Computed values

With PBEsol, we obtain for V2O5 (space group Pmma) a volume of 11.3 Å³ per atom. When V2O5 (Pmmn) is measured, the volume is 12.91 Å³/atom (diffraction).

Calculations on LaZnAl2Si (space group I4mm) with r²SCAN-L yield a volume of 19.2 Å³ per atom.

With rVV10, we obtain for monoclinic C₂H₆Zn (space group P2₁/c) (at 0.5 GPa) a volume of 9.2 Å³ per atom. Measurements on C2H6Zn (P21/c) at ambient pressure find a volume of 10.61 Å³/atom (150 K, diffraction).

Calculations on rhombohedral NbMnO₃ (space group R-3c) (spins ferromagnetic) with PBEsol yield a volume of 11.4 Å³ per atom.

With HSE06+D3, we obtain for Ga8TeSe4S3 (space group P3m1) (-0.8% biaxial strain in the (0001) plane) a volume of 24.3 Å³ per atom.

With vdW-DF2, we obtain for tetragonal CdCu₂GeTe₄ (space group I-4) (-3% biaxial strain in the (001) plane) a volume of 32.0 Å³ per atom.

Calculations on rhombohedral Co₆Nb₇ (space group R-3m) with MACE-MPA-0 (machine-learned potential) yield a volume of 14.4 Å³ per atom.

With SCAN, we obtain for tetragonal SnInCu (space group P4mm) (at 1 GPa) a volume of 20.3 Å³ per atom.

Calculations on hexagonal ordered MoS₀.₅Te₁.₅ (space group P-6m2) (P3m1 order with 12% unlike pairs) with rev-vdW-DF2 yield a volume of 23.4 Å³ per atom.

Calculations on Cd2HgS2Te (space group I-4m2) with r2SCAN yield a volume of 28.6 Å³ per atom.

Calculations on trigonal ZrW₃S₇Te (space group P3m1) with GFN1-xTB (tight binding) (remark: doubtful: it relaxed to a cell whose proportions differ from the given one's by over 8%) yield a volume of 18.3 Å³ per atom.

Calculations on Mg5NiIn (space group P4/mmm) with GAM yield a volume of 20.9 Å³ per atom.

With WC, we obtain for rhombohedral Hg₂CdS₂Se (space group R3m) (-2.25% biaxial strain in the (0001) plane) a volume of 26.0 Å³ per atom.

Calculations on NiGe (space group C2/m) with HSE06 yield a volume of 13.2 Å³ per atom. When NiGe (Pnma) is measured, the volume is 13.40 Å³/atom (diffraction).

Calculations on orthorhombic SnAg (space group Cmcm) with optPBE-vdW yield a volume of 23.1 Å³ per atom.

Calculations on monoclinic K₄CuAgSbBi (space group Cm) (+1% uniaxial strain along [001]) with PET-OMAD-S (machine-learned potential) yield a volume of 33.1 Å³ per atom.

Calculations on orthorhombic Ir₄FeCr₄ (space group Imm2) with r2SCAN yield a volume of 12.6 Å³ per atom.

With MACE-MPA-0 (machine-learned potential), we obtain for rhombohedral SnAu₂Sb₂ (space group R-3m) (+1.5% biaxial strain in the (0001) plane) a volume of 25.1 Å³ per atom.

Calculations on orthorhombic Sn₂InAu₄Ag (space group Pmm2) with SG4 yield a volume of 19.4 Å³ per atom.

With SevenNet-l3i5 (machine-learned potential), we obtain for tetragonal Mo₄UC₄ (space group I4/m) a volume of 12.2 Å³ per atom.

With rVV10, we obtain for Ar (space group Im-3m) (at 2 GPa) a volume of 28.5 Å³ per atom.

With r2SCAN, we obtain for SrCoHgGa2 (space group P4/mmm) a volume of 21.4 Å³ per atom.

With PBEsol, we obtain for monoclinic HfIn₂Br₂I₄ (space group C2/m) (-3% biaxial strain in the (100) plane) a volume of 34.5 Å³ per atom.

With PBEsol, we obtain for stannite Cu2HgSnSe4 (space group I-42m) a volume of 24.3 Å³ per atom. Experimentally, it has a volume of 24.25 Å³/atom (diffraction).